RPBE run on corundum V2O3, (0001) facet, film thickness 9.5 Å finished: vacuum work function = 3.09 eV [experiment: V2O3 (R-3c): work function 4.9 eV (average for clean surface)]
HSE06@PBE run on Al3P2As [I-4m2, #119], (100) facet, film thickness 7.9 Å finished: ionisation energy = 6.02 eV
DFT (r2SCAN) run on Cd2Mg2SeTe3 [C2, #5], substitutional Sb on the Te site (site 1 of 2), Sb doping level: 8.33% (remark: doubtful) finished: total magnetization of the cell = 0.333 μB, highest spin moment of any atom = 0.085 μB
DFT-PBEsol run on BiIn7 [P-6m2, #187], substitutional Pb on the In site (site 3 of 3), Pb doping level: 4.76% (remark: doubtful: the k-mesh, or the interpolation on it, may be too coarse) finished: density of electronic states g(E) within roughly 0.4 eV on either side of the Fermi level = 0.492 states/eV per atom
DFT-PBE run on Ni2SiO4 spinel, substitutional Sb on the Ni site, site fraction 1/8 finished: substitution energy = 1.43 eV
DFT (LDA) run on As2Si3O9 [P63/m], sheet, 1 layer finished: calculated minimum vertical band gap = 5.296 eV
DFT (r2SCAN) run on KLaZrTiO6 [I-4] finished: theoretical density = 5.325 g/cc, avg. NN distance r_NN = 2.109 Å, cell length a = 5.622 Å, cell parameter along the c axis = 8.151 Å, average nearest-neighbor distance around Zr (CN = 6) = 2.092 Å, average nearest-neighbor distance around Ti (CN = 6) = 1.974 Å
DFT-PBE run on CoRuGeSi, (100) thin film, thickness: approx. 14 Å, indexing: ordered cell, substitution: Sn for outermost Ge finished: vacuum work function = 4.15 eV
DFT (LDA) run on AlCuNi [Imm2, #44], (110) facet, film thickness 10.5 Å finished: vacuum work function = 5.04 eV
r²SCAN+rVV10 run on ZrO2, (100) thin film, thickness ≈ 8 Å finished: electron affinity (EA) = 3.61 eV
DFT-PBE run on Al3Ga2As4Sb [Cm, #8] finished: cell length a = 7.158 Å, unit cell dimension b = 4.134 Å, cell parameter along the c axis = 17.05 Å
SevenNet-l3i5 (machine-learned potential) run on WTaO4 [P-421m, #113] (remark: doubtful: it relaxed to a cell whose proportions differ from the given one's by over 8%) finished: Hill shear modulus = 71.76 GPa, VRH Young's modulus = 193.4 GPa, C11 = 268.8 GPa, C12 = 201.6 GPa, C13 = 158.0 GPa, C33 = 331.6 GPa
DFT (LDA) run on TiVTe4 [P2/m], sheet, 2 layers finished: density of electronic states g(E) within roughly 0.2 eV on either side of the Fermi level = 0.662 states/eV per atom, degree of spin polarisation around E_F = 32.38 %, highest spin moment of any atom = 0.894 μB
DFT (LDA) run on AlBN2 [P3m1], (11-20) surface, 10.0 Å film (remark: doubtful: it includes the strain energy of another functional's geometry) finished: surface energy σ = 1.14 J/m2
DFT (r2SCAN) run on FeSr2O3Cl [P4/nmm, #129], (100) facet, film thickness 9.7 Å (remark: not the ground state; doubtful: it includes the strain energy of another functional's geometry) finished: surface energy σ = 0.90 J/m2
PET-MAD-S 1.6 (machine-learned potential) run on CdAs2O6 [P-31m, #162] finished: volume = 11.1 Å³/atom [experiment: volume 10.91 Å³/atom (293 K, diffraction)]
DFT-PBE run on Ge2SiC [P3m1, #156], (11-20) facet, film thickness 7.1 Å finished: calculated VBM–CBM gap = 0.16 eV
SevenNet-0 (machine-learned potential) run on SiC [I-4m2, #119], neutral missing C atom, biaxially strained by +1% in the (001) plane, supercell of 32 atoms, silicon-rich finished: formation energy E_f = 2.43 eV
DFT (r2SCAN) run on MoWTa [Fmm2, #42] finished: density of electronic states g(E) within roughly 0.2 eV on either side of the Fermi level = 0.450 states/eV per atom, ⟨v_F⟩ = 7.828 10⁵ m/s
hybrid DFT (HSE06) run on Ba2Te3 [I41md, #109] finished: calculated VBM–CBM gap = 0.75 eV
DFT (LDA) run on ScNbSi2 [Pmn21], (100) surface, 3.7 Å film (remark: doubtful: it includes the strain energy of another functional's geometry) finished: surface energy σ = 2.18 J/m2
revPBE run on MnSe [R-3m, #166], neutral missing Mn atom, in the manganese-rich limit, using a cell of 28 atoms (remark: doubtful: it includes the strain energy of another functional's geometry) finished: formation energy E_f = 0.66 eV
DFT-PBE run on CdSnSiGeO7 [P1] finished: energy relative to the composition-weighted average of CdSnGe2O7 and CdSnSi2O7 in their C2 forms = 2.185 meV per atom
r²SCAN+D3(BJ)-ATM run on Al3Pt2 [P-3m1, #164], (10-10) facet, film thickness 7.3 Å (remark: doubtful) finished: density of electronic states g(E) within roughly 0.2 eV on either side of the Fermi level = 0.234 states/eV per atom
rev-vdW-DF2 run on PbGeS3 [P21/c, #14], freestanding sheet, 1-layer slab finished: cleaving energy = 0.40 J/m2
HSE06@PBE run on Bi2Te2S [R3m], sheet, 1 layer (remark: doubtful) finished: electron affinity (EA) = 3.86 eV
DFT-PBEsol run on VCrTe3 [R-3] (remark: doubtful: it includes the strain energy of another functional's geometry) finished: energy relative to the composition-weighted average of V2Te3 and Cr2Te3 in their R-3 forms = 20.43 meV per atom
DFT (LDA) run on CrMoW2C4 [Pmm2, #25] finished: density of electronic states g(E) within roughly 0.4 eV on either side of the Fermi level = 0.249 states/eV per atom
MACE-MPA-0 (machine-learned potential) run on FeLaSi [P4/nmm, #129], neutral Fe self-interstitial, 24-atom supercell, referenced to the pure elements finished: formation energy E_f = 1.63 eV
SCAN run on Ga5As3Sb2 [Cm, #8], (010) facet, film thickness 6.3 Å (remark: doubtful: it includes the strain energy of another functional's geometry) finished: surface energy σ = 0.66 J/m2
DFT-PBEsol run on Pb5SSe2Te2 [Cm, #8], substitutional Sb on the Te site (site 1 of 2), site fraction 1/6 finished: cell length a = 7.603 Å, unit cell dimension b = 4.364 Å, cell parameter along the c axis = 17.95 Å, average bond length at the dopant site (6 nearest neighbors) = 3.104 Å, volume change per atom = -0.767 %
DFT (r2SCAN) run on VTaP2 [Imm2, #44], (010) facet, film thickness 9.9 Å finished: vacuum work function = 4.85 eV